First-principles data

Formula & Space group & Method & Remark & Formation enthalpy [eV atom⁻¹] & observed \\
\hline
NbCr2S6 & C2/m & r2SCAN+rVV10 & - & -0.99 & - \\
La$_4$Fe$_2$AlGaC$_2$ & #139 & HSE06 & doubtful & -0.23 & - \\
FeB-type ZrGe & - & PET-MAD-S 1.6 (machine-learned potential) & - & -0.88 & - \\
intermetallic Zr$_2$Ni$_7$ & #12 & PBEsol & - & -0.46 & formation enthalpy -413.4 kJ/mol (powder, calorimetry) \\
HfZrPt$_2$GaBi & #82 & r²SCAN & - & -0.96 & - \\
SrSn2Te3 & C2/m & r²SCAN & - & -0.82 & - \\
intermetallic RhZnSn & #216 & OFR2 & doubtful: it includes the strain energy of another functional's geometry & -0.30 & - \\
Ti$_8$Si$_2$C$_3$N$_3$ & #164 & SCAN & doubtful: it includes the strain energy of another functional's geometry & -1.33 & - \\
intermetallic Y$_2$ScAu & #44 & MS-B86bl & doubtful: it includes the strain energy of another functional's geometry & -0.48 & - \\
intermetallic LaNiCu$_2$ & #194 & HSE06 & doubtful: it includes the strain energy of another functional's geometry & -0.13 & - \\
Sr$_4$Ni$_2$Pt$_6$Si$_3$Ge$_5$ & #42 & HSE06 & - & -0.81 & - \\
BeZn$_2$Te$_2$Se & #8 & PET-OMAD-S+D3(BJ) (machine-learned potential) & - & -0.37 & - \\